Calculated properties

At the MACE-MPA-0 (machine-learned potential) level, Cu2ZnSnSe4 [I-42m] (at 8 GPa) (remark: without LO-TO splitting) shows a highest-frequency Γ mode without LO–TO splitting of 250 cm⁻¹. As measured, Cu2ZnSnSe4 (I-4) at ambient pressure has a highest zone-centre phonon of 236 cm⁻¹ (powder, Raman).
At the PET-MAD-S 1.6 (machine-learned potential) level, ordered Cd0.625Hg0.375Te [Cm] (remark: without LO-TO splitting) shows a highest-frequency Γ mode without LO–TO splitting of 151 cm⁻¹.